First-principles data

When GaAlBP3 in Imm2, no. 44 is calculated with PBEsol, the ΔE_f is -0.26 eV atom⁻¹.
We ran HSE06 on LaFeGe3 in I4mm, no. 107 (under biaxial strain of -2.25% in the (001) plane) and found that its lowest zone-center optical phonon frequency (negative if imaginary) is 105.0 cm⁻¹.
When TaVSi2Sb2 in P4mm, no. 99 is calculated with AM05, the mean atomic volume is 16.8 Å³/atom.
We ran HSE06 on Mg3Al in Pm-3m, no. 221 and found that its calculated band gap is 0.00 eV.
We ran r2SCAN+D3(BJ) on YSeI in Pmmn, no. 59 (under biaxial strain of -1% in the (001) plane) and found that its mean atomic volume is 35.2 Å³/atom.
We ran SevenNet-l3i5 (machine-learned potential) on Bi2TlO4F in C2/m, no. 12 and found that its mean atomic volume is 15.0 Å³/atom.
We ran r²SCAN on Y2PtAl in Amm2 and found that its cell parameter a is 4.340 angstrom, its lattice constant b is 3.926 angstrom, its c is 11.01 angstrom, its ρ is 7.081 g cm⁻³, its avg. NN distance r_NN is 2.848 angstrom and its avg. distance from Al to its 2 NNs is 2.655 angstrom.
We ran PET-OMat-S+D3(BJ) (machine-learned potential) on Sc2O2S in P-3m1, no. 164 (under uniaxial strain of -4.5% in the [0001] direction) and found that its E_strain is 15.78 meV atom⁻¹ and its uniaxial tensile stress (negative in compression) is -8.463 GPa.
When BaAg2Sb4 in Fddd, no. 70 is calculated with PBEsol (remark: doubtful), the cell parameter a is 7.215 angstrom and the lattice constant b is 9.591 angstrom.
We ran PBEsol on BaTaNO2 in P4mm, no. 99 and found that its mean atomic volume is 13.9 Å³/atom.
When 1T-NbSe2 (under uniaxial strain of +1.5% in the [1-100] direction) is calculated with rVV10, the mean atomic volume is 22.9 Å³/atom. In experiments on unstrained NbSe2 (P-6m2), the volume is 21.56 Å³/atom (diffraction).
When ordered Zr0.5Ti0.5PtSi in P-4m2, no. 115 is calculated with PBEsol, the electron effective mass m* is 0.50 m0.
When ordered Ga0.5Al0.5Te0.5S0.5 in P3m1, no. 156 is calculated with r2SCAN+D3(BJ), the cell parameter a is 3.839 angstrom, the c is 8.156 angstrom, the ρ is 4.089 g cm⁻³, the avg. NN distance r_NN is 2.459 angstrom and the avg. distance from Te to its 3 NNs is 2.603 angstrom.
We ran PET-MAD-S 1.6 (machine-learned potential) on Fr2Na3I3Cl2 in Cm, no. 8 and found that its mean atomic volume is 39.2 Å³/atom.
We ran HSE06 on Y5Pb2O12 in C2/m, no. 12 and found that its mean atomic volume is 14.1 Å³/atom.
We ran r²SCAN on TaGeSi in F222, no. 22 and found that its ρ is 10.13 g cm⁻³, its avg. NN distance r_NN is 2.567 angstrom, its cell parameter a is 4.864 angstrom, its lattice constant b is 8.694 angstrom, its c is 8.735 angstrom and its average distance from the Ta site to its 10 nearest neighbors is 2.771 angstrom.
We ran PET-MAD-S 1.6 (machine-learned potential) on rhombohedral BaBiO3 in R-3 (remark: doubtful: the cell's symmetry or starting geometry may have kept it from a lower structure) and found that its lowest zone-center optical phonon frequency (negative if imaginary) is 39.04 cm⁻¹.
When PdAuIn2 in P-3m1 (-3% biaxial strain in the (0001) plane) is calculated with PET-OMat-S (machine-learned potential), the E_strain is 11.98 meV atom⁻¹ and the half-trace of the in-plane stress tensor (compression negative) is -2.541 GPa.
We ran HSE06+D3 on ε-InSe (under uniaxial strain of +1.6% in the [0001] direction) (remark: without LO-TO splitting) and found that its highest-frequency Γ mode without LO–TO splitting is 230 cm⁻¹. When unstrained InSe (P-6m2) is measured, the highest zone-centre phonon is 226 cm⁻¹ (Raman scattering).
We ran HSE06 on ordered Mg0.4Zn0.6S0.6Te0.4 in R3m, no. 160 and found that its lowest zone-center optical phonon frequency (negative if imaginary) is 30.04 cm⁻¹.
We ran evGW0@PBEsol on AgZn2AlSe3S in Cm, no. 8 and found that its calculated band gap is 2.50 eV.
We ran PBEsol on ordered In0.4Ga0.2Al0.4Sb in R3m, no. 160 (under 1 GPa pressure) and found that its mean atomic volume is 30.6 Å³/atom.
We ran PET-OMat-S (machine-learned potential) on LuAuTe2 in R-3m, no. 166 and found that its elastic stiffness coefficient c44 is 2.86 GPa and its Poisson's ratio (Voigt–Reuss–Hill average) is 0.400.
We ran HSE06 on Y2ZrIr3 in P-3m1, no. 164 and found that its mean atomic volume is 19.1 Å³/atom.
We ran r²SCAN on CoAuSn in I4/mmm and found that its ΔE_f is 0.17 eV atom⁻¹.
When BaRu2GeP in I4mm, no. 107 is calculated with LDA, the electronic density of states near the Fermi level (within about 0.2 eV) is 0.411 states/eV per atom.
We ran rVV10 on ordered InTe0.5Se0.5 in Cm, no. 8 (uniaxial ε_[010] = +3%, ε_⊥ = 0) (remark: doubtful: it relaxed to a cell whose proportions differ from the given one's by over 8%) and found that its E_strain is 4.964 meV atom⁻¹ and its uniaxial tensile stress (negative in compression) is 1.656 GPa.
We ran LDA on MgZn2S2Se in I-4m2, no. 119 and found that its Debye temperature from elastic constants is 298.7 K.
We ran HSE06 on Ir3Ga2B in Pmm2, no. 25 and found that its calculated band gap is 0.00 eV.
We ran r²SCAN on Mg4VO5 in I4/m, no. 87 (remark: not the ground state) and found that its lowest zone-center optical phonon frequency (negative if imaginary) is 266.6 cm⁻¹.
We ran r²SCAN on Mo2Co3Ni in P-6m2, no. 187 and found that its electronic density of states near the Fermi level (within about 0.2 eV) is 0.933 states/eV per atom, its spin polarisation in the vicinity of the Fermi level is -34.67 % and its maximum atom-resolved spin moment is 1.662 μ_B.
When Ni2AuAl in P4/mmm, no. 123 is calculated with HSE12s (remark: without LO-TO splitting), the highest-frequency Γ mode without LO–TO splitting is 267 cm⁻¹.